Computed values

Task: estimate the PBE+U result for kalininite (zinc thiochromite).
Answer: highest Γ-point phonon frequency including LO-TO splitting 376 cm-1

Q: What does revPBE give for IrGe (space group Pnma)?
A: The a-axis lattice constant is 5.624 Å, the length of lattice vector b is 3.624 Å and the lattice parameter c is 6.362 Å.
As measured, it has a = 5.611, b = 3.49, c = 6.281 Å (diffraction, on the paper's own axes).

Task: estimate the HSEsol result for Pd3Si (space group Pnma).
Answer: formation enthalpy -0.8 eV/atom
When it is measured, the formation enthalpy is -253 kJ/mol (298 K).

Task: estimate the G₀W₀@r²SCAN result for monoclinic chromium(III) chloride (using the Hubbard-U-corrected r2SCAN-rVV10 structure).
Answer: calculated minimum vertical gap between the valence and conduction bands 4.14 eV
When it is measured, the optical gap is 3.1 eV (monoclinic layered, optical transmission).

Task: estimate the r2SCAN meta-GGA result for CoLaGe3 (space group No. 107).
Answer: formation enthalpy -0.6 eV/atom

Q: What does RPA give for RhSi (rhodium silicide) (space group No. 14) (at the r²SCAN equilibrium geometry)?
A: The crystal cohesive energy is 5.81 eV/atom.

Task: estimate the PBE0 result for Er2Ba3P4S16 (space group No. 60).
Answer: a-axis lattice constant 19.294 Å, length of lattice vector b 10.359 Å and lattice parameter c 12.674 Å
Experimentally, it has a = 19.078, b = 10.241, c = 12.568 Å (293 K, diffraction, on the paper's own axes).

Q: What does vdW-DF-cx give for cubic perovskite potassium nickel trifluoride?
A: The G_iso is 43.3 GPa, the tensile modulus (isotropic) is 111 GPa, the aggregate Poisson's ratio is 0.276, the elastic stiffness constant C11 is 159 GPa, the elastic stiffness constant C12 is 44.0 GPa and the elastic stiffness constant C13 is 44.0 GPa.
In the lab, it shows a shear modulus of 45.6 GPa (VRH average of elastic constants of Rousseau et al.) and a Poisson's ratio of 0.273 (perovskite, 298 K, Hill average of measured single-crystal constants, ultrasonic pulse).

Q: What does DFT-LDA give for zinc-blende copper(I) bromide?
A: The static dielectric constant ε_0 is 8.
In experiments on it, the static permittivity is 7.9 (sphalerite).

Task: estimate the B3LYP result for alpha-lithium iron phosphate.
Answer: calculated band gap 4.1 eV

Q: What does GGA-PBEsol give for YbNaP2S6 (space group No. 2)?
A: The a-axis lattice constant is 6.869 Å, the length of lattice vector b is 7.092 Å, the lattice parameter c is 8.974 Å, the α is 87.46 degrees, the lattice angle β is 87.82 degrees and the interaxial angle gamma is 89.27 degrees.

Task: estimate the r2SCAN meta-GGA result for orthorhombic lanthanum gallate (space group No. 62).
Answer: cell volume per atom 12 Å3/atom
In the lab, it shows a volume of 11.78 Å³/atom (diffraction).

Task: estimate the r²SCAN+rVV10 result for Cr5Ge3 (space group No. 140).
Answer: a-axis lattice constant 9.686 Å and lattice parameter c 4.929 Å
Experimentally, it has a = 9.427, c = 4.786 Å (D8m).

Task: estimate the revPBE result for B20 iron germanide (space group No. 198).
Answer: a-axis lattice constant 4.692 Å
When it is measured, a = 4.701 Å (cubic B20, 290 K).

Task: estimate the r²SCAN+D4 result for Zn3As2 (space group P42/nmc).
Answer: a-axis lattice constant 8.282 Å and lattice parameter c 11.678 Å
In the lab, it shows a = 8.34 Å (tP40).

Task: estimate the r²SCAN+D3 result for CeOs4P12 (space group Im-3).
Answer: bulk modulus B_0 195 GPa
Experiment gives it a bulk modulus of 150 GPa (filled skutterudite, LaFe4P12 type, x-ray diffraction).

Q: What does revPBE+D3 give for lillianite (Bi2Pb3S6)?
A: The G_iso is 22.7 GPa, the tensile modulus (isotropic) is 59.9 GPa, the aggregate Poisson's ratio is 0.317, the elastic stiffness constant C11 is 95.6 GPa, the elastic stiffness constant C12 is 42.2 GPa and the elastic stiffness constant C13 is 32.8 GPa.

Task: estimate the PBE+D3 result for hcp thallium.
Answer: a-axis lattice constant 3.504 Å and lattice parameter c 5.559 Å
Experimentally, it has a = 3.456, c = 5.531 Å (alpha, hcp, 293 K).

Q: What does r²SCANh give for CoLuC2 (space group No. 38)?
A: The spin moment of cobalt is 0.00 μB.

Q: What does optB88-vdW give for Sn4As3 (space group R-3m) (remark: without LO-TO splitting)?
A: The highest optical phonon frequency at Γ is 163 cm-1.
Experimentally, Sn4As3 (R3m) has a highest zone-centre phonon of 178 cm⁻¹ (single crystal, polarized Raman).

Q: What does optB86b-vdW give for Mo3Zn2O8 (space group No. 186)?
A: The cell volume per atom is 11 Å3/atom.
In experiments on Mo3Zn2O8 (P63mc), the volume is 10.94 Å³/atom (diffraction).

Q: What does vdW-DF2 give for zinc-blende aluminum arsenide?
A: The G_iso is 39.8 GPa, the tensile modulus (isotropic) is 97.0 GPa, the aggregate Poisson's ratio is 0.218, the elastic stiffness constant C11 is 94.7 GPa, the elastic stiffness constant C12 is 38.5 GPa and the elastic stiffness constant C13 is 38.5 GPa.
As measured, AlAs (F-43m) has a shear modulus of 44 GPa, a Young's modulus of 116 GPa, a Poisson's ratio of 0.3 (zincblende), a C11 of 119.3 GPa (zinc blende, 300 K) and a C12 of 57.2 GPa (zinc blende, 300 K).

Task: estimate the HSE06 hybrid DFT result for Bi2Mo3O12 (dibismuth trimolybdenum dodecaoxide) (space group No. 14) (at the r²SCAN equilibrium geometry).
Answer: calculated minimum vertical gap between the valence and conduction bands 3.71 eV
Experimentally, Bi2Mo3O12 (P21/c) has a band gap of 2.88 eV.

Q: What does HSE06 hybrid DFT give for TeI4 (space group I41/amd)?
A: The cell volume per atom is 51 Å3/atom.

Task: estimate the optB88-vdW result for cubic Laves phase Al2Sc.
Answer: formation enthalpy -0.5 eV/atom
Experiment gives it a formation enthalpy of -141.6 kJ/mol (reaction calorimetry).

Q: What does vdW-DF-cx give for FeB-type TiSi (space group Pnma)?
A: The formation enthalpy is -0.8 eV/atom.
When it is measured, the formation enthalpy is -39.2 kcal/mol, or -0.85 eV/atom (orthorhombic).

Q: What does HSEsol give for fergusonite samarium niobate (remark: of the electrons alone, at long wavelengths)?
A: The n is 2.08 and the refractive index anisotropy (Δn) is 0.105.

Q: What does r2SCAN meta-GGA give for L12 trinickel aluminide?
A: The spin moment of nickel is 0.36 μB.
Measurements on it find an ordered moment of 0.075 μB (cubic Cu3Au type (L1_2), for Ni, magnetisation).

Q: What does B3LYP give for UO (uranium monoxide) (space group No. 225)?
A: The a-axis lattice constant is 5.028 Å.
In the lab, it shows a = 4.93 Å (NaCl type, 298 K).

Q: What does PBE0 give for olivine lithium manganese phosphate?
A: The calculated minimum vertical gap between the valence and conduction bands is 6.30 eV.

Task: estimate the GGA-PBE result for In2Na2SiS6 (space group No. 9).
Answer: calculated band gap 2.3 eV
In the lab, it shows a band gap of 3.27 eV (monoclinic).

Q: What does OFR2 give for antifluorite magnesium germanide?
A: The longitudinal acoustic velocity (v_L) is 6.16 km/s, the transverse elastic wave velocity is 3.93 km/s and the T_Debye is 466 K.
In the lab, Mg2Ge (Fm-3m) shows a Debye temperature of 492 K (from elastic constants measured by sound velocities at 80-300 K).